Computed values

Ag2PdSnF8 (space group P-1) by SevenNet-0 (machine-learned potential) (remark: doubtful: it relaxed to a cell whose proportions differ from the given one's by over 8%) -> ΔEf -1.64 eV/atom
LiLa2O3H (space group Immm), (010) surface, 7.5 Å film by MACE-MPA-0 (machine-learned potential) -> surface energy σ 0.81 J/m2
manganese dicyanamide (MnC₄N₆) (space group P4₂/mnm) by HSEsol (remark: not the ground state) -> elastic stiffness constant C13 40.04 GPa, elastic stiffness constant C33 152.8 GPa, elastic stiffness constant C44 8.20 GPa, maximum atom-resolved spin moment 4.396 μB, ν_VRH 0.378; vs expt.: MnC4N6 (Pnnm): ordered moment = 4.61 μB (for Mn, neutron powder diffraction)
BiGe₂Sb₃Te₈ (space group Cm), neutral vacancy on the tellurium sublattice (site 4 of 8), 42 atoms per supercell by r2SCAN+rVV10 -> average outward breathing displacement of the defect's nearest neighbours -0.094 Å, maximum host-atom displacement 0.271 Å